compound, space group, functional, result, measured
In2YAlN4, P3m1, PET-MAD-S 1.6 (machine-learned potential), elastic constant C44 33.91 GPa, -
rhombohedral In2NTe, #166, PET-OMat-S (machine-learned potential), elastic constant C44 18.90 GPa; Voigt-Reuss-Hill Poisson ratio ν_VRH 0.379; polycrystalline longitudinal sound velocity 3.707 km s⁻¹; transverse acoustic velocity vT in polycrystalline form 1.634 km s⁻¹; Debye temperature from elastic constants 199.2 K, -
rhombohedral GeZrN2, #166, PBE, elastic constant C44 71.72 GPa; Voigt-Reuss-Hill Poisson ratio ν_VRH 0.245; polycrystalline longitudinal sound velocity 6.770 km s⁻¹; transverse acoustic velocity vT in polycrystalline form 3.934 km s⁻¹; Debye temperature from elastic constants 551.3 K, -
tetragonal intermetallic Ti2TaAg3, #123, SevenNet-l3i5 (machine-learned potential), elastic constant C44 64.06 GPa, -
Pb3SnTe4, P4/mmm, SevenNet-0 (machine-learned potential), elastic constant C44 12.12 GPa; Voigt-Reuss-Hill Poisson ratio ν_VRH 0.264; polycrystalline longitudinal sound velocity 2.995 km s⁻¹; transverse acoustic velocity vT in polycrystalline form 1.696 km s⁻¹; Debye temperature from elastic constants 171.9 K, -
rhombohedral GaAl3As3Bi, #160, PBEsol, elastic constant C44 27.99 GPa; Voigt-Reuss-Hill Poisson ratio ν_VRH 0.281; polycrystalline longitudinal sound velocity 4.592 km s⁻¹; transverse acoustic velocity vT in polycrystalline form 2.534 km s⁻¹; Debye temperature from elastic constants 287.8 K, -
NiW, P4/mmm, PET-OMat-S (machine-learned potential), elastic constant C44 147.9 GPa, -
B2 nickel monoaluminide, #221, PBE, elastic constant C44 117.2 GPa; Voigt-Reuss-Hill Poisson ratio ν_VRH 0.304; polycrystalline longitudinal sound velocity 6.583 km s⁻¹; transverse acoustic velocity vT in polycrystalline form 3.494 km s⁻¹; Debye temperature from elastic constants 506.1 K, "C44 = 112 GPa (B2, single crystal, 298 K), Poisson's ratio = 0.313 (polycrystal, 295 K)"
Pb2AlTaO6, P4/mmm, SevenNet-l3i5 (machine-learned potential), elastic constant C44 96.18 GPa, -
LaYAl2O6, P4/mmm, SevenNet-l3i5 (machine-learned potential), elastic constant C44 135.3 GPa; Voigt-Reuss-Hill Poisson ratio ν_VRH 0.257; polycrystalline longitudinal sound velocity 7.745 km s⁻¹; transverse acoustic velocity vT in polycrystalline form 4.428 km s⁻¹; Debye temperature from elastic constants 664.9 K, -
hexagonal strontium calcium oxide SrCaO2, #187, rigid-ion Morse (force field), elastic constant C44 43.31 GPa, -
trigonal indium gallium aluminum sulfide InGa5Al2S8, #156, PET-OMAD-S+D3(BJ) (machine-learned potential), elastic constant C44 13.53 GPa; Voigt-Reuss-Hill Poisson ratio ν_VRH 0.264, -